When MnFeW2O8 (P2/c) is calculated with r2SCAN+U, the heat of formation is -2.15 eV atom⁻¹.
We ran GGA-PBE on SmPdPb (P-62m) (remark: 4f moments left out) and found that its net magnetic moment μ is 0.00 μB per atom.
When LaPt2Sn (P6_3/mmc) is calculated with r2SCAN meta-GGA, the calculated density is 12.11 g/cc, the signed distance to the hull of all other phases (positive above) is 54 meV/atom, the cohesive energy of the solid is 5.65 eV atom⁻¹ and the DOS(EF) is 0.50 per eV per atom.
We ran r2SCAN+rVV10 on VI2Br (C2/m) and found that its volume is 33.0 Å³/atom.
When Zn3SiAs2Te2 (P-4m2) is calculated with r2SCAN+rVV10, the shear modulus of elasticity is 33 GPa and the elastic modulus is 85 GPa.
We ran r2SCAN meta-GGA on CsCl-type LaHg (Pm-3m) and found that its max. atomic moment is 0.19 Bohr magnetons, its spontaneous magnetization is 0.08 T, its spin polarization ratio at the Fermi energy (absolute value) is 41 % and its energy advantage of parallel spin alignment over the best alternative arrangement is 18 meV per magnetic atom.
We ran r2SCAN meta-GGA on MnNb4N5 (R-3m) (species: N2, start: crystal) and found that its theoretical gravimetric N2 release capacity is 14.1 %.
When GdMg5 (F-43m) is calculated with r2SCAN meta-GGA, the volume is 24.9 Å³/atom.
When K2Ni3S4 (Fddd) is calculated with r2SCAN+rVV10, the calculated density is 3.50 g/cc, the signed distance to the hull of all other phases (positive above) is -56 meV/atom and the cohesive energy of the solid is 4.07 eV atom⁻¹.
We ran G0W0 with the Wannier-Mott model (from r2SCAN) on orthorhombic SrSnO3 (Pnma) (remark: with the binding by the Wannier-Mott model) and found that its theoretical optical bandgap at the G0W0/BSE level is 3.95 eV. Experiment gives it a band gap of 3.9 eV (powder, 295 K, UV-Vis-NIR reflectance).
We ran r2SCANh on SrAgO2 (P4/mmm) and found that its theoretical E_gap is 0.00 eV.
We ran r2SCAN meta-GGA on Cu2CdZrTe4 (P-42m) and found that its net magnetic moment μ is 0.00 μB per atom.
We ran r2SCAN meta-GGA on U2Fe2Sn (P4/mbm) and found that its calculated density is 12.46 g/cc, its signed distance to the hull of all other phases (positive above) is 106 meV/atom, its cohesive energy of the solid is 4.70 eV atom⁻¹ and its DOS(EF) is 1.12 per eV per atom.
We ran HSE06 hybrid DFT on Ca2TiO4 (Fd-3m) and found that its theoretical E_gap is 5.75 eV.
We ran r2SCAN meta-GGA on MnVReO7 (R3) and found that its max. atomic moment is 3.90 Bohr magnetons, its spontaneous magnetization is 0.00 T and its energy advantage of parallel spin alignment over the best alternative arrangement is -10 meV per magnetic atom.
When Mg5N2TeF2 (I4/mmm) is calculated with r2SCAN+rVV10, the net magnetic moment μ is 0.00 μB per atom.
We ran r2SCAN+rVV10 on Sn2(BF4)ClF2 (C2/m) and found that its heat of formation is -2.51 eV atom⁻¹.
When NaCoSi2O6 (P43212) is calculated with r2SCAN meta-GGA, the heat of formation is -2.37 eV atom⁻¹.
We ran r2SCAN meta-GGA on LiBa2PuO6 (Fm-3m) and found that its heat of formation is -2.83 eV atom⁻¹.
We ran r2SCAN meta-GGA on Tl2BaTe4 (P4/nbm) and found that its calculated density is 6.38 g/cc, its signed distance to the hull of all other phases (positive above) is 55 meV/atom, its cohesive energy of the solid is 2.90 eV atom⁻¹ and its DOS(EF) is 0.01 per eV per atom.
We ran GGA-PBE on Tl3PO4 (P6_3) and found that its net magnetic moment μ is 0.00 μB per atom.
We ran HSE06 hybrid DFT on KLiSi2O5 (P2_1) and found that its theoretical E_gap is 6.67 eV.
We ran r2SCAN meta-GGA on LiRh6B (R-3) and found that its calculated density is 10.25 g/cc, its signed distance to the hull of all other phases (positive above) is 121 meV/atom, its cohesive energy of the solid is 5.16 eV atom⁻¹ and its DOS(EF) is 1.26 per eV per atom.
When YRhTe (Pnma) (ISPIN = 1) is calculated with GGA-PBE, the heat of formation is -1.00 eV atom⁻¹.